Calculated properties

At the PET-MAD-S 1.6 (machine-learned potential) level, rock-salt tin monoarsenide (Fm-3m, No. 225) (at 3 GPa) shows a V/N of 22.9 Å³/atom.

According to DFT-PBEsol, zinc monoxide (F-43m, No. 216) ((111) biaxial strain, ε = +3%) has a V/N of 12.2 Å³/atom. Experiment gives unstrained ZnO (P63mc) a volume of 11.90 Å³/atom (293 K, diffraction).

At the DFT-PBEsol level, CaGaGeH (P3m1, No. 156) shows a V/N of 17.0 Å³/atom. Experiment gives it a volume of 17.90 Å³/atom (diffraction).

According to DFT-PBE, AsAlNSb (R3m, No. 160) has a V/N of 21.0 Å³/atom.

At the PET-MAD-S 1.6 (machine-learned potential) level, β-BaCu$_{2}$S$_{2}$ ((001) biaxial strain, ε = -1.5%) shows a V/N of 18.7 Å³/atom. In the lab, unstrained BaCu2S2 (Pnma) shows a volume of 19.51 Å³/atom (diffraction).

At the SCAN level, AlYO$_{3}$ (P3m1, No. 156) shows a V/N of 12.0 Å³/atom. In experiments on AlYO3 (P63/mmc), the volume is 12.34 Å³/atom (diffraction).

At the DFT-r2SCAN level, Pb (Fm-3m) shows a V/N of 31.3 Å³/atom. When Pb (Fm-3m) is measured, the volume is 30.33 Å³/atom (diffraction).

According to DFT-PBEsol, hcp Mg (P63/mmc) has a V/N of 22.5 Å³/atom. When it is measured, the volume is 23.24 Å³/atom (diffraction).

At the DFT-PBE level, B2 CaTl shows a V/N of 29.9 Å³/atom. When CaTl (Pm-3m) is measured, the volume is 28.47 Å³/atom (diffraction).

At the DFT-PBEsol level, Al$_{3}$P$_{2}$Sb (I-4m2, No. 119) ((001) biaxial strain, ε = +1.6%) shows a V/N of 23.4 Å³/atom.

According to MACE-MPA-0 (machine-learned potential), titanium orthosilicate (I-4m2, No. 119) (remark: doubtful: the cell's symmetry or starting geometry may have kept it from a lower structure) has a V/N of 20.9 Å³/atom.

At the PBE+D3 level, zinc-blende ZnS (F-43m) (+2% uniaxial strain along [110]) shows a V/N of 19.5 Å³/atom. Measurements on unstrained ZnS (F-43m) find a volume of 19.84 Å³/atom (diffraction).

According to PBE+SOC, AlSb (F-43m) (+1% biaxial strain in the (001) plane) has a V/N of 30.6 Å³/atom. Experiment gives unstrained AlSb (F-43m) a volume of 28.86 Å³/atom (diffraction).

According to MACE-MPA-0 (machine-learned potential), Nb$_{2}$CAs MAX phase has a V/N of 14.6 Å³/atom.

At the DFT-PBEsol level, Nb$_{4}$Si$_{2}$CN (P-3m1, No. 164) shows a V/N of 13.5 Å³/atom.

At the PET-OMAD-S (machine-learned potential) level, KCuO2 (C2/m) shows a V/N of 14.6 Å³/atom. Experimentally, KCuO2 (Cmcm) has a volume of 17.39 Å³/atom (diffraction).

At the DFT (LDA) level, α-quartz BeF2 (P3121) shows a V/N of 10.2 Å³/atom. In the lab, BeF2 (P3121) shows a volume of 11.21 Å³/atom (100 K, diffraction).

At the DFT-PBEsol level, ZrVC$_{2}$ (P4/mmm, No. 123) shows a V/N of 10.8 Å³/atom.

At the r2SCAN+SOC level, MgAgAs-type TiPtGe (at 3 GPa) shows a V/N of 17.2 Å³/atom.

According to DFT (LDA), GeSnSSe (R3m) has a V/N of 22.3 Å³/atom.

According to DFT-PBEsol, MgAgAs-type LuPtSb has a V/N of 22.4 Å³/atom.

At the rev-vdW-DF2 level, zinc-blende indium monophosphide (F-43m, No. 216) (uniaxial [001] strain of -3%) shows a V/N of 26.2 Å³/atom. Measurements on unstrained InP (F-43m) find a volume of 25.27 Å³/atom (diffraction).

According to optB88-vdW, elemental sodium (Im-3m, No. 229) has a V/N of 35.7 Å³/atom. When it is measured, the volume is 37.98 Å³/atom (78 K, diffraction).

According to AM05, zinc-blende gallium monophosphide ((001) biaxial strain, ε = -0.8%) has a V/N of 19.9 Å³/atom. In experiments on unstrained GaP (F-43m), the volume is 20.24 Å³/atom (diffraction).